Compound	Space group	System	expt.	Theory	Remark	Result
HfOF$_{2}$ (hafnium oxydifluoride)	Pnma	-	-	r²SCANh	-	calculated band gap 6.9 eV
ScNiRhSi$_{3}$	I4/mmm	-	-	DFT-r2SCAN	-	density 5.42 g/cm³; energy above competing phases 11 meV/atom; cohesive energy 5.48 eV/atom; states at Fermi level 0.34 per eV per atom
Sr$_{2}$CoH$_{5}$	P4/nmm	-	-	DFT-HSE06	-	calculated band gap 1.0 eV
BBi$_{3}$N	P2	-	-	DFT-r2SCAN	-	volume 26 Å³ per atom
tetradymite Bi$_{2}$Te$_{2}$S	R$\bar{3}$m	-	-	DFT-PBE	-	magnetic moment 0.0 μB per atom
CuBe$_{2}$GaS$_{4}$	Pmn2$_{1}$	-	-	DFT-PBE	-	formation energy -0.8 eV per atom
MnMo2O4	R-3m	gap: HSE06, wavelength: 589, thickness: 500	-	r²SCAN+U with independent particles and HSE06's gap, at long wavelengths	-	long-wave refractive index by independent particles 2.24; long-wave birefringence by independent particles 0.039
LaRhPtAl	Cmcm	-	-	DFT-r2SCAN	-	density 9.51 g/cm³; cohesive energy 5.78 eV/atom; states at Fermi level 0.434 per eV per atom
Cs$_{2}$SrCaCl$_{6}$	Fm$\bar{3}$m	-	-	r²SCAN+rVV10	-	density 3.04 g/cm³; energy above competing phases 17 meV/atom; cohesive energy 4.04 eV/atom
ScMnBe$_{4}$	F$\bar{4}$3m	no spin	-	DFT-r2SCAN	-	shear modulus 84 GPa; Young's modulus 208 GPa
Na$_{2}$Fe$_{3}$SbO$_{8}$	P4$_{3}$32	-	-	r²SCAN+U	the magnetic order is undecided	magnetic moment 0.4 μB per atom
RbK5S3	Imm2	-	-	DFT-HSE06	-	calculated least direct gap 3.30 eV
PbO (lead monoxide)	Pmn2$_{1}$	-	PbO (tetragonal, P4/nmm): band gap 1.9 eV (indirect)	DFT-HSE06	-	calculated band gap 2.6 eV
AgTaO$_{3}$ (silver tantalate)	Cmcm	-	AgTaO3 (R3c): volume 12.10 Å³/atom (diffraction)	r²SCAN+rVV10	-	volume 12 Å³ per atom
LaMn$_{3}$Rh$_{4}$O$_{12}$	Im$\bar{3}$	-	-	r²SCAN+U	-	density 7.05 g/cm³; energy above competing phases -24 meV/atom
NaMn$_{4}$O$_{8}$	C2/m	-	-	DFT-r2SCAN	the magnetic order is undecided	largest atomic moment 3.15 μB; magnetisation 0.07 T; size of the spin polarisation at Fermi level 45 %; lead of parallel spins over the best other order -42 meV per magnetic atom
Cs$_{2}$MgAs$_{2}$	Ibam	-	-	r²SCAN+rVV10	-	density 3.52 g/cm³; energy above competing phases 223 meV/atom; cohesive energy 2.44 eV/atom
alpha-vanadium(IV) oxide sulfate	-	-	VO(SO4) (phase not stated): formation enthalpy -312.5 kcal/mol, or -1.936 eV/atom (298 K)	DFT-r2SCAN	-	formation energy -1.9 eV per atom
Li$_{3}$Mn$_{2}$Nb$_{3}$O$_{12}$	R3	-	-	DFT-r2SCAN	the magnetic order is undecided	magnetic moment 0.1 μB per atom
MnFe2Au	P4/nmm	-	-	DFT-r2SCAN	-	largest atomic moment 3.86 μB; magnetisation 0.00 T; size of the spin polarisation at Fermi level 0.0 %; lead of parallel spins over the best other order -15 meV per magnetic atom
LuNiPb	Pnma	-	-	DFT-r2SCAN	-	formation energy -0.4 eV per atom
AgHgNiCl$_{6}$	Pc	-	-	r²SCAN+rVV10	-	volume 22 Å³ per atom
NaLuF$_{4}$ (sodium lutetium fluoride)	I4$_{1}$/amd	-	-	DFT-r2SCAN	-	formation energy -3.9 eV per atom
kesterite Na$_{2}$ZnSnS$_{4}$	-	-	-	DFT-r2SCAN	-	volume 25 Å³ per atom